Calculated properties

## CsGaF4 [P4/mmm]
PET-MAD-S 1.6 (machine-learned potential) results
remark: without LO-TO splitting
top zone-centre optical mode: 580 cm⁻¹

## ordered Cd0.75Zn0.25Te [Pmm2]
GGA-PBEsol results
lowest q = 0 optical phonon frequency ν_opt (minus sign if imaginary): 32.36 cm⁻¹

## Zr4AlAsN2 [P-6m2]
GGA-PBEsol results
remark: without LO-TO splitting
top zone-centre optical mode: 504 cm⁻¹

## Rb2Mg2H4ClF [I4/mmm]
r²SCANh results
calculated band gap: 3.31 eV

## Hf2SnSSe5 [P3m1], under uniaxial strain of +2.4% in the [11-20] direction
rVV10 results
lowest q = 0 optical phonon frequency ν_opt (minus sign if imaginary): 16.92 cm⁻¹

## B4P3Sb [P3m1], -0.5% uniaxial strain along [1-100]
GFN1-xTB (tight binding) results
remark: without LO-TO splitting
top zone-centre optical mode: 785 cm⁻¹

## TiMoSi4C6 [Pmm2]
DFT-LDA results
electronic density of states near the Fermi level (within about 0.4 eV): 0.245 states/eV per atom

## ScGaAl2N4 [P4mm]
PET-MAD-S 1.6 (machine-learned potential) results
atomic volume: 9.4 Å3/atom

## GdScO3 [Pnma], under uniaxial strain of -3% in the [001] direction
r2SCAN meta-GGA results
maximum site-projected spin moment: 6.911 Bohr magnetons
energy difference ΔE with respect to the unstrained lattice: 7.748 meV/atom
uniaxial stress (tension positive): -6.408 GPa

## ordered Sn0.1Si0.4Ge0.5 [Imm2]
DFT-LDA results
calculated band gap: 0.19 eV

## LuScO3 [P2_1/m]
GGA-PBEsol results
me*: 1.24 mₑ

## In3SbTe2 [Immm]
vdW-DF2 results
electronic density of states near the Fermi level (within about 0.2 eV): 0.411 states/eV per atom

## TiN
WC results
electronic density of states near the Fermi level (within about 0.2 eV): 0.416 states/eV per atom
Fermi-surface average of vF: 7.101 10⁵ m/s

## ZrRuCoAl [F-43m]
HISS results
atomic volume: 14.3 Å3/atom

## InAl2Se3 [C2/m]
DD-r²SCANH results
calculated band gap: 2.62 eV

## CSi7 [Amm2]
r2SCAN meta-GGA results
atomic volume: 17.4 Å3/atom

## Pb3ZnSSe3 [Amm2]
HSE03 results
calculated band gap: 0.87 eV

## V3ZrS5Te3 [P3m1], with the lattice vectors of Hf3ZrS5Te3
BEEF-vdW results
electronic density of states near the Fermi level (within about 0.4 eV): 0.765 states/eV per atom
spin polarization near the Fermi level: 72.33 %
maximum site-projected spin moment: 1.509 Bohr magnetons

## Ba2Zn4Bi3P [C222], +3% (001) biaxial strain, out-of-plane dimension fixed
r²SCAN+SOC results
average of the two in-plane principal stresses (tension taken as positive): 2.784 GPa

## primitive mixed CuAu Cu2ZnSnSe4
WC results
atomic volume: 23.4 Å3/atom
experimental value: Cu2ZnSnSe4 (I-42m): volume 22.93 Å³/atom (diffraction)

## Cd4Zn3S6Se [R3m], -0.5% (0001) biaxial strain
r2SCAN meta-GGA results
remark: without LO-TO splitting
top zone-centre optical mode: 336 cm⁻¹

## TiVSi [P4/nmm], +2% uniaxial strain along [100]
r²SCAN+rVV10 results
electronic density of states near the Fermi level (within about 0.2 eV): 0.499 states/eV per atom

## LaPbSbO6 [P312], +2% biaxial strain in the (11-20) plane, other dimensions held
DD-RSH-CAM results
calculated smallest direct gap: 4.817 eV

## Mg3Hg3Se5Te [P3m1]
revTPSS results
remark: doubtful: it includes the strain energy of another functional's geometry
E_form: -0.69 eV per atom